DFT results

| Formula | Space group | System | Method | Remark | Result | experiment |
|---|---|---|---|---|---|---|
| Cs2Pb2Br3I3 | Pmmm | - | HSE06@PBE | - | calculated direct band gap 1.640 eV | Cs2Pb2Br3I3 (alloy, Pnma): band gap 2.17 eV (film, 295 K, optical absorption) |
| cubic BaPbO₃ (barium metaplumbate) | Pm3̄m | constrained to the BaMoO₃ lattice | hybrid DFT (HSE06) | - | calculated band gap 0.76 eV | - |
| rhombohedral ReLi₂Cl₆ | R3̄ | - | DFT-LDA | not the ground state; doubtful: it includes the strain energy of another functional's geometry | formation energy -1.28 eV/atom | - |
| cubic Al (aluminum) | Im3̄m | - | DFT (PBEsol) | - | electronic DOS in a window of about ±0.2 eV centered on the Fermi energy 0.427 states/eV per atom; ΔE vs. FCC 98.54 meV atom⁻¹ | - |
| monoclinic MnNiV₂O₇ | C2 | - | hybrid DFT (HSE06) | not the ground state | calculated band gap 1.61 eV | - |
| WTe₂ (tungsten ditelluride) | - | isolated sheet | DFT (r2SCAN) | - | valence band maximum below the vacuum level 4.87 eV | - |
| monoclinic ZrSiN₂O | Cm | - | DFT (PBE) | - | orientationally averaged effective hole mass (harmonic average) 1.395 mₑ | - |
| trigonal KAlGeO₄ | P31c | - | DFT (PBEsol) | - | formation energy -2.34 eV/atom | - |
| cubic HfIr₂ | Fd3̄m | - | DFT (PBEsol) | - | compression modulus 281 GPa | - |
| γ-silicon nitride | - | - | DFT (PBE) | doubtful: it includes the strain energy of another functional's geometry | formation energy -1.08 eV/atom | formation enthalpy -1.149 eV/atom (powder, oxide melt drop solution calorimetry) |
| Pb2MgS2Se | P-3m1 | +2% biaxial strain in the (0001) plane | rev-vdW-DF2 | doubtful | lowest q = 0 optical phonon frequency ν_opt (minus sign if imaginary) -247.7 cm^-1 | - |
| Sc2Sb2SeSTe4 | Imm2 | - | DFT (PBE) | - | formation energy -0.48 eV/atom | - |